Computed values

PBE run on VGaCGe in No. 156 finished: a-axis length = 3.268 Å, cell parameter along the c axis = 6.925 Å, theoretical density = 5.324 g cm⁻³, mean distance to the closest neighbouring atom = 2.049 Å
r2SCAN run on W2NbTa2C5 in No. 12, +1.5% uniaxial strain along [001], other dimensions held finished: density of states N(E) averaged over approximately EF ± 0.2 eV = 0.400 states/eV per atom, strain energy Es = 4.096 meV per atom, σ (uniaxial, tension positive) = 8.119 GPa
r2SCAN run on GeBi3SbSe7 in No. 156 finished: hole eff. mass (directional harmonic avg.) = 0.179 m_0
PBE run on ordered Sn0.25Si0.75 in No. 31, on the lattice of GeSi3 (remark: without LO-TO splitting) finished: highest phonon wavenumber at q = 0 (without LO–TO splitting) = 542 cm⁻¹
r2SCAN run on Cr2S3 in R-3 finished: theoretical energy band gap = 0.8 eV [lab value: band gap 0.98 eV (powder, UV-Vis absorption)]
MACE-MPA-0 (machine-learned potential) run on Ru4Ni3 in No. 139 finished: formation energy per atom = 0.1 eV atom⁻¹
r2SCAN run on MoSe2, sheet finished: electron affinity (EA) = 4.1 eV
PET-OMat-S (machine-learned potential) run on orthorhombic magnesium silicon nitride, +2.4% uniaxial strain along [010] (remark: without LO-TO splitting) finished: highest phonon wavenumber at q = 0 (without LO–TO splitting) = 928 cm⁻¹ [lab value: unstrained MgSiN2 (wurtzite-derived orthorhombic, Pna21): highest zone-centre phonon 1026 cm⁻¹ (powder, Raman)]
SCAN run on magnesium tin nitride in No. 160, at 5 GPa (remark: doubtful: the gap is so narrow that the bands may be crossed or inverted) finished: theoretical lowest direct band-gap energy E_dir = 0.076 eV [lab value: MgSnN2 (alloy, Fm-3m) at ambient pressure: band gap 2.3 eV]
SevenNet-l3i5 (machine-learned potential) run on NbMoN in P3m1 finished: formation energy per atom = -0.5 eV atom⁻¹
PBEsol run on magnesium monoxide in No. 225, -2.4% biaxial strain in the (001) plane finished: average high-frequency dielectric constant = 3.234, long-wavelength index of refraction (isotropic average) = 1.798, birefringence (ne − no) = 0.027 [lab value: unstrained MgO (NaCl type, Fm-3m): electronic permittivity 3; unstrained MgO (periclase, Fm-3m): refractive index 1.735 (at 589 nm)]
TPSS run on IrSr3LiO6 in No. 167 finished: net spin moment = 0.2 Bohr magnetons per atom
SevenNet-0 (machine-learned potential) run on Zr2HfS6 in P-3m1 (remark: doubtful: the cell is unstable against strain in DFT) finished: bulk modulus K = 127 GPa
HSE03 run on NbBiC2 in No. 186 finished: theoretical energy band gap = 0.7 eV
PBE run on ordered Ga0.5Al0.5P in No. 115 finished: theoretical density = 3.157 g cm⁻³, mean distance to the closest neighbouring atom = 2.382 Å, a-axis length = 3.895 Å, cell parameter along the c axis = 5.501 Å, mean Ga-site bond distance (CN = 4) = 2.388 Å
r2SCAN run on HfWS4 in No. 187 (remark: doubtful) finished: density of states N(E) averaged over approximately EF ± 0.2 eV = 0.134 states/eV per atom